Calculated properties

Task: estimate the LDA result for MnNi6Hg (P4/mmm, no. 123).
Answer: net spin moment 0.54 μ_B/atom

Q: What does SCAN give for LaCoZn3 (Pm-3m, no. 221)?
A: The net spin moment is 0.23 μ_B/atom.

Q: What does rVV10 give for FeIn4 (Im-3m, no. 229) (120° spiral magnetic order)?
A: The net spin moment is 0.00 μ_B/atom.

Q: What does HSE06 give for Cd4Mn6TeS3Se6 (Pm, no. 6) (AFM, alternating (010) planes)?
A: The net spin moment is 0.00 μ_B/atom.

Q: What does optB86b-vdW give for IrCu (Pm-3m, no. 221)?
A: The net spin moment is 0.28 μ_B/atom.

Task: estimate the HSE06 result for C14H26NiO6 (P-1, no. 2).
Answer: net spin moment 0.04 μ_B/atom

Task: estimate the PBE result for HfV2Sn3 (Cmcm, no. 63).
Answer: net spin moment 0.00 μ_B/atom

Q: What does rMGGAC give for WV3C2N2 (P-6m2) (remark: doubtful: the run may have ended in a false, metastable or unconverged electronic or spin state)?
A: The net spin moment is 0.13 μ_B/atom.

Q: What does TM give for D022 VPt3 (I4/mmm)?
A: The net spin moment is 0.18 μ_B/atom.
Measurements on it find a saturation moment per atom of 0.025 μB (4.2 K, high-field magnetization to 150 kOe).

Task: estimate the PBEsol result for CsEuTe2 (P63/mmc, no. 194) (+2.4% uniaxial strain parallel to [0001]).
Answer: net spin moment 1.53 μ_B/atom

Q: What does TM give for Mn3AlB4 (Pmmm, no. 47) (biaxial ε_∥ = +2%, (001) plane)?
A: The net spin moment is 0.29 μ_B/atom.

Q: What does GAM give for RuPd2Pt6 (Immm) (remark: doubtful: the run may have ended in a false, metastable or unconverged electronic or spin state)?
A: The net spin moment is 0.00 μ_B/atom.